DFT results

Crystal & Symmetry & System & Functional & Remark & Result & experiment \\
\hline
manganese(II) chloride & P-3m1 & in the TiCl2 lattice & rVV10 & - & elastic constant C11 111.3 GPa; elastic constant C12 46.61 GPa; elastic constant C13 18.99 GPa; elastic constant C33 40.83 GPa; elastic constant C44 0.47 GPa; largest spin moment on one atom 4.263 μB & - \\
MoWS2Se2 & P3m1 & biaxially strained by +2% in the (0001) plane & PET-OMat-S+D3(BJ) (machine-learned potential) & - & energy relative to the unstrained cell 11.04 meV/atom; mean in-plane stress, positive in tension 4.642 GPa & - \\
h-boron nitride & - & external pressure of 1.5 GPa & GW (G0W0 from PBE) & - & computed smallest direct gap 4.848 eV & BN (hexagonal (h-BN), P63/mmc): smallest direct gap = 6.45 eV (film, doped, 300 K, photocurrent excitation spectroscopy) \\
tantalum pentoxide & Pmmn & biaxially strained by -1% in the (100) plane & CHGNet 0.3.0+D3(BJ) (machine-learned potential) & doubtful: the cell's symmetry or starting geometry may have kept it from a lower structure & energy relative to the unstrained cell 3.786 meV/atom; mean in-plane stress, positive in tension -2.608 GPa & - \\
In3BiSeTe5 & Cm & - & MACE-MPA-0+D3(BJ) (machine-learned potential) & - & bulk modulus 37 GPa & - \\
RuW & P4/mmm & - & DFT-PBEsol & - & density 16.27 g/cm³; mean distance to the nearest neighbour 2.728 Å & - \\
PbGeSi2O8 & P3m1 & - & DFT-HSE06 & - & computed smallest direct gap 2.549 eV & - \\
Ni3Al4 & C2/m & +1% uniaxial strain along [010] & PBE+rVV10L & - & density of states within about 0.2 eV of the Fermi level 0.500 states/eV per atom & - \\
Sn3Sb5 & Cm & in the Bi3Sb5 lattice & DFT-PBE & - & computed band gap 0.0 eV & - \\
HfZrNi2Sn2 & R3m & +2% uniaxial strain along [0001], other dimensions held & GW (G0W0 from PBE) & - & computed smallest direct gap 1.117 eV & - \\
AgPtNb3W3 & Pmmm & - & PET-MAD-S 1.6 (machine-learned potential) & - & bulk modulus 211 GPa & - \\
silica & P3121 & external pressure of 5 GPa & Vashishta (force field) & - & volume 11 Å³/atom & SiO2 (P3221) at ambient pressure: volume = 12.55 Å³/atom (diffraction) \\